DFT (r2SCAN) run on Ca5MgPb3 (P63/mcm) finished: computed band gap = 0.0 eV
DFT (r2SCAN) run on TlRuF6 (R-3m) finished: computed band gap = 1.7 eV
DFT (r2SCAN) run on CsLi4CrTe4 (Imma) finished: computed band gap = 0.6 eV
DFT (r2SCAN) run on Ba2Ag2CoO2Se2 (I4/mmm) finished: computed band gap = 1.2 eV; vs lab value: band gap 1.49 eV (optical)
DFT (r2SCAN) run on UAu2Al2 (C2/m) finished: computed band gap = 0.0 eV
DFT (r2SCAN) run on CeMnGe (P4/nmm) finished: computed band gap = 0.0 eV
DFT (r2SCAN) run on Ca2MoO4 (C2/m) finished: computed band gap = 0.6 eV
DFT (r2SCAN) run on Mn2O3 (Im-3) finished: computed band gap = 0.0 eV; vs lab value: Mn2O3 (ζ, perovskite, P-1): band gap 0.45 eV (direct)
DFT (r2SCAN) run on MoAl (P4/nmm) finished: computed band gap = 0.0 eV
r²SCAN+rVV10 run on K3LuBr6 (R-3c) finished: computed band gap = 5.1 eV
DFT (r2SCAN) run on NaFe4As4 (P4mm) finished: computed band gap = 0.0 eV
r²SCAN+rVV10 run on Be4SeF6 (F-43m) finished: computed band gap = 6.8 eV
hybrid DFT (HSE06) run on Cs2TlBi (Fm-3m) finished: computed band gap = 0.4 eV
r²SCAN+rVV10 run on TiCoRhSi (F-43m) finished: computed band gap = 0.0 eV
hybrid DFT (HSE06) run on RbBrCl2 (P4/mmm) finished: computed band gap = 3.0 eV
hybrid DFT (HSE06) run on InGa3BiSb3 (R3m) finished: computed band gap = 0.0 eV
HSEsol run on Hg2GeSe4 (I-42m) finished: computed band gap = 1.4 eV; vs lab value: Hg2GeSe4 (low-temperature tetragonal, I-4): band gap 1.17 eV
hybrid DFT (HSE06) run on Ag2SiF6 (P-3m1) finished: computed band gap = 4.5 eV
DFT-PBE run on La5Sn3I (P63/mcm) finished: computed band gap = 0.0 eV
DFT (r2SCAN) run on Co2GeSi2 (P3m1) finished: computed band gap = 0.0 eV
HSEsol run on Al7Se10 (R32) finished: computed band gap = 3.0 eV
r²SCAN+U run on Th2UO6 (P-3m1) finished: computed band gap = 1.3 eV
hybrid DFT (HSE06) run on K3LaP6 (R-3c) finished: computed band gap = 0.9 eV
DFT (r2SCAN) run on BaAuBO3 (P21/m) finished: computed band gap = 1.6 eV